Computed values

Task: estimate the DFT (r2SCAN) result for MgCd2ZnTe4 (R3m) (remark: without LO-TO splitting).
Answer: ω_max(Γ) 268 cm-1

Q: What does HLE16 give for Pb2Sn2SeTe3 (R3m) (remark: doubtful)?
A: The direction-averaged hole mass mh (harmonic mean) is 0.161 m_0.

Task: estimate the hybrid DFT (HSE06) result for Mg5ZnSSe2Te3 (Pm) (remark: doubtful: it includes the strain energy of another functional's geometry).
Answer: excess enthalpy over a mechanical mixture of Pm Zn6SSe2Te3 and Pm Mg6SSe2Te3 16.34 meV atom⁻¹

Q: What does HISS give for MoZn4 (Im-3m) (remark: doubtful)?
A: The bulk modulus is 50 GPa.

Q: What does LMBJ give for In5PSb4 (I-4)?
A: The electron effective mass m* is 0.03 m_0.

Task: estimate the DFT (r2SCAN) result for Ba2AgAsO6 (I4/m).
Answer: theoretical minimum direct band gap 0.704 eV

Task: estimate the MACE-MPA-0 (machine-learned potential) result for Ga2AlBP4 (Amm2) (-4.5% [010] uniaxial strain).
Answer: elastic strain energy 15.63 meV atom⁻¹ and applied uniaxial stress (σ > 0 for tension) -5.956 GPa

Task: estimate the B3PW91 result for Cs2Mg2PBi (P4mm).
Answer: theoretical bandgap 1.8 eV

Task: estimate the DFT (PBEsol) result for tetragonal KN3 (I4/mcm).
Answer: static dielectric constant ε0 6
Experiment gives it a static permittivity of 6.9.

Task: estimate the DFT (PBEsol) result for PbCl2-type strontium fluoride.
Answer: bulk modulus 71 GPa
In the lab, it shows a bulk modulus of 74 GPa (powder, diamond-anvil X-ray diffraction).

Q: What does DFT (PBEsol) give for Sc5Ru (C2/m)?
A: The minimum optical phonon frequency ω_min at the Γ point (imaginary modes negative) is 110.2 cm-1.

Q: What does M05 give for SiGe (P-3m1) (+0.75% isotropic strain within the (0001) plane)?
A: The theoretical minimum direct band gap is 1.580 eV.

Task: estimate the BEEF-vdW result for K2CaSnS4 (P2/m).
Answer: transverse elastic wave velocity in the polycrystal 2.869 km/s and ΘD (elastic) 318.7 K

Task: estimate the PBEsol+SOC result for KAlS2 (C2/c) (remark: doubtful).
Answer: direction-averaged hole mass mh (harmonic mean) 2.367 m_0

Task: estimate the AM05 result for Cs3LiBr4 (Pm-3m).
Answer: max. Γ phonon freq. (computed cell) 95.72 cm-1

Q: What does optB88-vdW give for LaHCl2 (P63/mmc)?
A: The formation energy per atom is -2.1 eV/atom.

Q: What does MACE-MPA-0+D3(BJ) (machine-learned potential) give for Ba2InO3Br (P4/nmm)?
A: The formation energy per atom is -2.5 eV/atom.

Task: estimate the AM05 result for Sr2Ca (R-3m).
Answer: electronic DOS in a window of about ±0.2 eV centered on the Fermi energy 1.446 states/eV per atom and average Fermi velocity 2.574 10⁵ m/s

Q: What does hybrid DFT (HSE06) give for V4ZnC2P (P-6m2)?
A: The electronic DOS in a window of about ±0.2 eV centered on the Fermi energy is 0.306 states/eV per atom.

Task: estimate the DFT (PBEsol) result for MoTaNbC3 (P4mm).
Answer: minimum optical phonon frequency ω_min at the Γ point (imaginary modes negative) 68.83 cm-1

Task: estimate the hybrid DFT (HSE06) result for Ca2MgO3 (Immm).
Answer: theoretical minimum direct band gap 5.919 eV

Q: What does DFT (r2SCAN) give for half-Heusler MgPdSb (F-43m)?
A: The crystal density is 6.724 g/cc, the average nearest-neighbor distance is 2.726 Å, the cell length a is 6.295 Å and the mean distance between the palladium site and the 8 closest atoms is 2.726 Å.
Measurements on it find a = 6.283 Å (filled zincblende type).

Task: estimate the DFT (r2SCAN) result for TiWC (Pmn21).
Answer: theoretical bandgap 0.0 eV

Task: estimate the r2SCAN+SOC result for Ag2CdPbS2Se2 (Fmm2).
Answer: formation energy per atom -0.3 eV/atom

Q: What does DFT (LDA) give for Sc4PAsBi2 (P2/m)?
A: The average volume per atom is 22 Å3/atom.

Q: What does WC give for ZrTiZn10 (C2/m)?
A: The electronic DOS in a window of about ±0.4 eV centered on the Fermi energy is 0.427 states/eV per atom.

Q: What does PBE0 give for InAl3P2Sb2 (Cmm2)?
A: The average volume per atom is 26 Å3/atom.

Q: What does DFT (PBEsol) give for CaZn3O4 (R3m) (remark: without LO-TO splitting)?
A: The ω_max(Γ) is 597 cm-1.

Task: estimate the r2SCAN+D3(BJ) result for Li2InAlS4 (I-4).
Answer: direction-averaged hole mass mh (harmonic mean) 0.931 m_0 and max. Γ phonon freq. (computed cell) 440.1 cm-1

Q: What does vdW-DF3-opt1 give for La3N2 (R-3m)?
A: The formation energy per atom is -1.3 eV/atom.

Task: estimate the DFT (PBEsol) result for Eu2Co4AsP3 (Amm2).
Answer: crystal density 8.087 g/cc, average nearest-neighbor distance 2.373 Å, cell length a 5.444 Å, unit-cell parameter b 5.433 Å, length of lattice vector c 9.824 Å and mean distance between the cobalt site and the 4 closest atoms 2.235 Å

Q: What does hybrid DFT (HSE06) give for BaMg2N2 (P-3m1)?
A: The theoretical bandgap is 2.0 eV.